1. Ti₃W₃Sb₂ (R32): PET-MAD-S 1.6 (machine-learned potential) elastic stiffness constant C44 105.2 GPa
2. fluorite-type cobalt disilicide, at 6 GPa: PET-OMAD-S (machine-learned potential) volume per atom 12 Å^3/atom; vs experimental value: CoSi2 (Fm-3m) at ambient pressure: volume 12.87 Å³/atom (diffraction)
3. LaLuGa₂O₆ (I-42m): r2SCAN me* 0.84 m₀
4. Pb2SSe (C2/m): PBE (remark: doubtful: it includes the strain energy of another functional's geometry) ΔEf -0.5 eV per atom
5. ScInN₂ (P-3m1): LDA hole effective mass (harmonic mean over directions) 0.406 m₀
6. tetragonal TaRu, under biaxial strain of +2% in the (110) plane, other dimensions fixed: PBE electronic density of states near the Fermi level (within about 0.2 eV) 1.022 states/eV per atom, avg. Fermi velocity vF 4.808 10⁵ m/s, elastic strain energy 21.91 meV atom⁻¹, avg. in-plane stress (+ = tension) 10.14 GPa
7. PbV2P4O14 (P-1), on the lattice of CdV2P4O14: PBE magnetization M 0.2 Bohr magnetons per atom
8. TiTaRu2 (Fm-3m), at 12 GPa: PBE volume per atom 15 Å^3/atom
9. inverse perovskite Ba₃PbO: LDA ΔEf -1.7 eV per atom
10. rock salt strontium oxide (Fm-3m): PET-OMAD-S (machine-learned potential) polycrystalline shear modulus in the Voigt-Reuss-Hill approximation 55.85 GPa, VRH Young's modulus 138.4 GPa, elastic stiffness constant C11 173.5 GPa, elastic stiffness constant C12 45.70 GPa, elastic stiffness constant C44 51.05 GPa; vs experimental value: shear modulus 58.1 GPa (298 K), Young's modulus 146.9 GPa (240 K, Hill average of single-crystal elastic constants), C11 160.1 GPa (rock salt, single crystal), C12 45 GPa, C44 55.6 GPa (298 K)
11. CuInO2 (P4mm): LDA electronic density of states near the Fermi level (within about 0.2 eV) 0.299 states/eV per atom, avg. Fermi velocity vF 5.588 10⁵ m/s
12. D8m pentamolybdenum trisilicide: r2SCAN electronic density of states near the Fermi level (within about 0.4 eV) 0.595 states/eV per atom
13. CuNiSeTe (Pmm2): PBE electronic density of states near the Fermi level (within about 0.4 eV) 0.875 states/eV per atom
14. Zn₂SeTe (Pmn2₁): HSE06+D3(BJ) computed minimum direct energy gap 1.871 eV; vs experimental value: ZnSe0.5Te0.5 (alloy, F-43m): band gap 2.3 eV
15. WMoN₂ (Cc): PBEsol length of lattice vector a 5.687 angstrom, length of lattice vector b 9.871 angstrom, unit cell dimension c 5.664 angstrom, theoretical density 12.86 g/cm³, average nearest-neighbour interatomic distance 2.148 angstrom, cell angle beta (conventional cell) 90.08 degrees
16. LiCo6P4 (P-6m2), +1.5% biaxial strain in the (10-10) plane: PBE volume per atom 11 Å^3/atom
17. Pt₃Ag (Pm-3m), same cell size and shape as Pt₃Zn: PET-MAD-S 1.6 (machine-learned potential) polycrystalline shear modulus in the Voigt-Reuss-Hill approximation 66.86 GPa, VRH Young's modulus 184.3 GPa, elastic stiffness constant C11 308.1 GPa, elastic stiffness constant C12 223.6 GPa, elastic stiffness constant C44 90.96 GPa, ν_VRH 0.378
18. SrNi4Sn2 (I4/mcm): PBE length of lattice vector a 7.894 angstrom, unit cell dimension c 7.784 angstrom; vs experimental value: a = 7.892, c = 7.748 Å (cell quoted from ICSD entry 418131)
19. zinc blende germanium carbide (F-43m), under biaxial strain of +3% in the (001) plane, other dimensions fixed: LDA me* 0.34 m₀
20. VMoB₄ (P-6m2): PET-OMat-S (machine-learned potential) volume per atom 9 Å^3/atom
21. PbZnS₂ (R-3m): PBE (remark: doubtful: the gap is so narrow that the bands may be inverted) hole effective mass (harmonic mean over directions) 0.298 m₀
22. cubic strontium fluoride (Fm-3m), +0.5% biaxial strain parallel to (110): WC volume per atom 16 Å^3/atom; vs experimental value: unstrained SrF2 (Fm-3m): volume 15.54 Å³/atom (diffraction)
23. m-hafnium oxide, -1% biaxial strain parallel to (010): PBE me* 1.19 m₀
24. Fe₃Pd₂BiAs (Fd-3m): PBE max. atomic spin moment ms 2.540 μB